DFT results

At the HSE06 hybrid DFT level, ordered Sc$_{0.5}$Al$_{0.5}$N (P2/m, No. 10) shows a calculated largest E$_g$ near the Fermi energy of 1.900 eV and a calculated energy separation between the highest filled and lowest empty states of 1.900 eV.
According to DFT (PBEsol), a neutral Cl interstitial in Cs2RhF4Cl2 (I4/mmm) (36-atom cell) (remark: doubtful: the moment doesn't fit the electron count, so bands are partly filled on this k-mesh) has a calculated largest E$_g$ near the Fermi energy of 1.050 eV and a calculated energy separation between the highest filled and lowest empty states of 0.000 eV.
According to HSEsol, ordered Cd$_{0.5}$Zn$_{0.5}$In$_2$O$_4$ (C2/m, No. 12) has a calculated largest E$_g$ near the Fermi energy of 1.638 eV and a calculated energy separation between the highest filled and lowest empty states of 1.638 eV.
At the r2SCAN meta-GGA level, P substituting for O (site 2 of 2) in PdSO4 (C2/c) (1 in 32) shows a calculated largest E$_g$ near the Fermi energy of 1.051 eV and a calculated energy separation between the highest filled and lowest empty states of 1.051 eV.
At the B3LYP level, an arsenic-on-vanadium substitution in scheelite-type ScVO$_4$ (I4$_1$/a, No. 88) (1 in 8) shows a calculated largest E$_g$ near the Fermi energy of 4.391 eV and a calculated energy separation between the highest filled and lowest empty states of 4.391 eV. Measurements on undoped ScVO4 (I41/amd) find an optical gap of 3.49 eV (77 K, lowest band of the luminescence excitation spectrum).
At the HSE06 hybrid DFT level, a lead-on-silicon substitution in 2H-SiC (P6$_3$mc, No. 186) (4.17% Pb) shows a calculated largest E$_g$ near the Fermi energy of 3.187 eV and a calculated energy separation between the highest filled and lowest empty states of 3.187 eV. When undoped SiC (2H, P63mc) is measured, the band gap is 3.2 eV.
According to r2SCAN meta-GGA, a sheet of Sn2S3Te has a calculated largest E$_g$ near the Fermi energy of 0.909 eV and a calculated energy separation between the highest filled and lowest empty states of 0.909 eV.
According to r2SCAN meta-GGA, a sodium-on-tellurium substitution in alpha-TeO$_2$ (P4$_1$2$_1$2, No. 92) (12.5% Na) (remark: doubtful: a missing or small moment may come from starting with too little spin, or none) has a calculated largest E$_g$ near the Fermi energy of 0.757 eV and a calculated energy separation between the highest filled and lowest empty states of 0.000 eV. Measurements on undoped TeO2 (P41212) find an optical gap of 3.5 eV.